Computed values

r²SCAN predicts that KCu₄P₃O₁₂ [P1̄] has a mean atomic volume of 11.9 Å³/atom. In the lab, it shows a volume of 11.85 Å³/atom (diffraction). r²SCAN predicts that Mg₄Sb₂O₉ [P1̄] has a mean atomic volume of 10.8 Å³/atom. r²SCAN predicts that VZrP [Pnma] has a mean atomic volume of 15.3 Å³/atom. In experiments on it, the volume is 15.39 Å³/atom (diffraction). r2SCAN+U predicts that W₈GaSc₇Sr₁₆O₄₈ [P1̄] has a mean atomic volume of 12.9 Å³/atom. r2SCAN+rVV10 gives NiLaGe₂ [Cmcm] a mean atomic volume of 19.1 Å³/atom. r²SCAN predicts that Al₂Si₂O₇ [C2/c] has a mean atomic volume of 10.5 Å³/atom. r2SCAN+rVV10 predicts that SnSc₅Te₅ [C2/m] has a mean atomic volume of 27.1 Å³/atom. r²SCAN gives VNiO₄ [Cmcm] a mean atomic volume of 11.0 Å³/atom. r2SCAN+rVV10 gives ThY₂N [Immm] a mean atomic volume of 24.3 Å³/atom. r²SCAN gives NaKS₂O₇ [P1̄] a mean atomic volume of 13.9 Å³/atom. Experiment gives it a volume of 14.00 Å³/atom (diffraction). r2SCANh gives Bi15GaZr8O40 [P1] a mean atomic volume of 13.3 Å³/atom. r2SCAN+D4 predicts that As2Te2Se [R-3m] has a mean atomic volume of 26.8 Å³/atom. HSE06 predicts that Ca8Mn8ZrSi7O32 [Cm] has a mean atomic volume of 13.0 Å³/atom. r2SCANh predicts that Al₃₂C₁₆TeSe₇S₈ [I4̄] has a mean atomic volume of 15.9 Å³/atom. r2SCANh gives Bi3Nb12BO36 [Cm] a mean atomic volume of 13.1 Å³/atom. r²SCAN gives L12 NiFe₃ a mean atomic volume of 11.7 Å³/atom.